Computed values

## alpha-elemental tin, ε_[111] = -1%, uniaxial
DFT-r2SCAN results
remark: without LO-TO splitting
highest-frequency Γ mode without LO–TO splitting: 190 cm^-1
lab value: Sn (alpha-Sn, diamond structure, Fd-3m): highest zone-centre phonon = 197 cm⁻¹ (film, Raman spectroscopy)

## SnPb3Te4 [Pm-3m]
DFT-PBEsol results
polycrystalline transverse sound velocity: 1.886 km/s
Debye characteristic temperature from elastic data: 194.9 K

## K₂Te (dipotassium telluride) [Fm3̄m], ε_[001] = +1%, uniaxial
DFT-r2SCAN results
average volume per atom: 45.9 Å^3/atom
lab value: unstrained K2Te (Fm-3m): volume = 46.50 Å³/atom (diffraction)

## niobium ruthenium nitride (NbRuN) [P4/nmm]
PET-OMat-S (machine-learned potential) results
lowest zone-centre optic mode frequency (negative when imaginary): 81.11 cm^-1

## CdZn₂SSe₂ [I4̄m2]
PET-OMAD-S (machine-learned potential) results
remark: without LO-TO splitting
highest-frequency Γ mode without LO–TO splitting: 283 cm^-1

## tantalum titanium carbide (Ta₃TiC₄) [Pm3̄m]
SCAN results
remark: doubtful: it includes the strain energy of another functional's geometry
E_f: -0.77 eV atom⁻¹

## Al₂PN [P4̄m2]
DFT-PBEsol results
elastic stiffness coefficient c44: 84.18 GPa
Voigt-Reuss-Hill Poisson ratio ν_VRH: 0.295
hardness (Vickers, empirical estimate): 8.940 GPa
longitudinal wave speed cL in a polycrystal: 8.551 km/s
polycrystalline transverse sound velocity: 4.612 km/s
Debye characteristic temperature from elastic data: 624.9 K

## titanium niobium carbide (TiNbC₂) [P4/mmm]
SCAN results
electronic DOS in a window of about ±0.4 eV centered on the Fermi energy: 0.295 states/eV per atom